Within r2SCAN+rVV10, CaGa2Te2S2 in No. 166 is found to have an enthalpy of formation of -1.09 eV per atom. Cr7Re6 in No. 166 was studied in DFT (PBEsol), where its elastic shear modulus equals 136 GPa and its Young's modulus equals 359 GPa. Within r2SCAN meta-GGA, NaHgSb in No. 186 is found to have an elastic shear modulus of 21 GPa and a Young's modulus of 53 GPa. Within r2SCAN meta-GGA, Zr2CuGe4 in No. 38 is found to have a volume of 17.5 Å³ per atom. NaBa4B3N6 in No. 229 was studied in HSE06 hybrid DFT, where its calculated E_gap equals 3.21 eV. Within derived from diffusion Monte Carlo on cohesion (with LDA's fixed nodes) and from the RPA on formation and cohesion (on r2SCAN's orbitals), Sr4N2IBr in R-3m is found to have an amount by which the random phase approximation underestimates the cohesive energy of 0.16 eV per atom. Within diffusion Monte Carlo on cohesion (with LDA's fixed nodes), barium orthothiosilicate (Ba2SiS4) in No. 62 is found to have an E_coh (DMC) of 4.80 eV per atom. Within r2SCAN meta-GGA, Ca2Rh5B4 in No. 69 is found to have a B_0 of 171 GPa. LaTi6O12 in No. 12 was studied in r2SCAN meta-GGA, where its elastic shear modulus equals 49 GPa and its Young's modulus equals 130 GPa. Within r2SCAN+rVV10, the (10-1) KCl5 surface in No. 8 is found to have a surface energy per unit area of 0.16 J/m2. Ge4SiS6 in No. 9 was studied in HSE06 hybrid DFT, where its calculated E_gap equals 2.18 eV. Within r2SCAN meta-GGA, Ti2Ni in No. 139 is found to have a volume of 14.4 Å³ per atom. Experiment gives Ti2Ni (Fd-3m) a volume of 15.11 Å³/atom (diffraction). Within HSE06 hybrid DFT, AgIn3Sb2Te2 in No. 115 is found to have a HSE06 bulk modulus of 42 GPa, a shear modulus calculated with the HSE06 hybrid functional of 19 GPa and a Young's modulus calculated with HSE06 of 49 GPa. La3AlO6 in No. 36 was studied in evGW0 from r2SCAN, where its minimum direct band gap (evGW0) equals 7.51 eV. Hf9W4As in No. 194 was studied in r2SCAN meta-GGA, where its enthalpy of formation equals -0.28 eV per atom. HfTi3 in P6/mmm was studied in r2SCAN meta-GGA, where its mass density equals 7.15 g/cm³, its energy relative to the most stable decomposition products equals 1 meV atom⁻¹ and its DOS(E_F) equals 0.62 per eV per atom.